Task: estimate the PBEsol result for Y2ZnO4 [I4/mmm, no. 139] (4 GPa).
Answer: volume 12 Å³/atom

Experimentally, unstrained C (Fd-3m) has a volume of 5.67 Å³/atom (303 K, diffraction).
Q: What does PBEsol+D3(BJ) give for carbon [Fd-3m, no. 227] (biaxially strained by +3% in the (110) plane)?
A: The volume is 6 Å³/atom.

Task: estimate the rigid-ion Morse (force field) result for Ba3TiO5 [I4/mcm, no. 140] (8 GPa).
Answer: volume 16 Å³/atom

As measured, Pt (Fm-3m) has a volume of 15.08 Å³/atom (diffraction).
Task: estimate the GFN1-xTB (tight binding) result for hcp platinum [P63/mmc, no. 194] (remark: doubtful: it relaxed to a cell whose proportions differ from the given one's by over 8%).
Answer: volume 18 Å³/atom

Task: estimate the PET-OMat-S (machine-learned potential) result for Sc2AlSb3 [P-6m2, no. 187].
Answer: volume 25 Å³/atom

Task: estimate the PET-OMat-S (machine-learned potential) result for Fe3Pt3PdNi5 [Pm, no. 6].
Answer: volume 13 Å³/atom

Task: estimate the PBEsol result for LiLaF4 [P-6m2, no. 187].
Answer: volume 12 Å³/atom

Experiment gives ZnSe (P63mc) a volume of 22.39 Å³/atom (diffraction).
Q: What does PET-OMat-S+D3(BJ) (machine-learned potential) give for wurtzite ZnSe [P63mc]?
A: The volume is 23 Å³/atom.

Experimentally, unstrained SiO2 (P3221) has a volume of 12.56 Å³/atom (diffraction).
Q: What does non-SCC DFTB (tight binding) give for SiO2 [Pna21] (-3% biaxial strain in the (001) plane)?
A: The volume is 13 Å³/atom.

Q: What does PBE+U give for Mg3Eu4Ga2Sn3 [P63/mmc, no. 194]?
A: The volume is 28 Å³/atom.

Task: estimate the PBE result for ordered Na0.5Li0.5S [P63/mmc, no. 194] (biaxially strained by +1.5% in the (0001) plane).
Answer: volume 20 Å³/atom

Task: estimate the PBE result for NbZrO4 [P-4m2, no. 115].
Answer: volume 11 Å³/atom

Q: What does PBE+U give for ordered Na0.75Li0.25V2O4 [Pm, no. 6]?
A: The volume is 11 Å³/atom.

Task: estimate the PET-OMAD-S (machine-learned potential) result for MgLa6Zn [P4/mmm].
Answer: volume 30 Å³/atom

Q: What does PBE give for Mo6GaSb [Pm-3, no. 200]?
A: The volume is 16 Å³/atom.

Q: What does SevenNet-0 (machine-learned potential) give for Cu2SnF6 [P-31m]?
A: The volume is 13 Å³/atom.

Q: What does PBEsol give for Ti6IrAg [Pm-3, no. 200]?
A: The volume is 16 Å³/atom.

Task: estimate the PBE+U result for ScBi4Mn3O12 [C2, no. 5].
Answer: volume 13 Å³/atom

Task: estimate the PET-OMAD-S (machine-learned potential) result for La3GeI5 [P-1, no. 2].
Answer: volume 39 Å³/atom

Task: estimate the PBEsol result for ZnCdCu4O6 [Cm].
Answer: volume 11 Å³/atom

Task: estimate the PET-OMat-S (machine-learned potential) result for SnBi [I-4m2] (+2.4% biaxial strain in the (100) plane).
Answer: volume 32 Å³/atom

Task: estimate the PBEsol result for AgIn [P-6m2, no. 187] (biaxially strained by +2% in the (11-20) plane).
Answer: volume 20 Å³/atom

Q: What does PBEsol give for ordered SrHf0.5Ti0.5O3 [P4/mmm, no. 123] (biaxially strained by -1% in the (100) plane)?
A: The volume is 13 Å³/atom.

Experiment gives PtS2 (P-3m1) a volume of 18.26 Å³/atom (diffraction).
Q: What does vdW-DF-cx give for platinum disulphide [P-3m1, no. 164]?
A: The volume is 17 Å³/atom.

Experimentally, CoFe (Pm-3m) has a volume of 11.66 Å³/atom (diffraction).
Task: estimate the PBEsol result for CoFe [Pm-3m].
Answer: volume 11 Å³/atom

Q: What does PBE+D3(BJ) give for MgGeN2 [P3m1]?
A: The volume is 12 Å³/atom.

Measurements on unstrained Gd2O3 (Ia-3) find a volume of 15.70 Å³/atom (diffraction).
Task: estimate the SevenNet-l3i5 (machine-learned potential) result for hexagonal gadolinium sesquioxide (biaxially strained by +0.5% in the (0001) plane).
Answer: volume 15 Å³/atom

In the lab, CuCNS (Pbca) shows a volume of 16.53 Å³/atom (diffraction).
Task: estimate the PBEsol result for 3R β-CuCNS [R3m, no. 160].
Answer: volume 17 Å³/atom

Task: estimate the PBEsol result for KMgYN2 [P-4m2, no. 115] (2 GPa).
Answer: volume 20 Å³/atom

Q: What does rev-vdW-DF2 give for Fe3SSe2 [P4/nmm, no. 129] (biaxially strained by -0.8% in the (001) plane)?
A: The volume is 17 Å³/atom.

Q: What does vdW-DF give for NaCuHBr2 [Pmmm, no. 47] (5 GPa)?
A: The volume is 18 Å³/atom.

Q: What does PBE give for ordered Sr0.5Ca0.5Ag2O2 [C2, no. 5]?
A: The volume is 19 Å³/atom.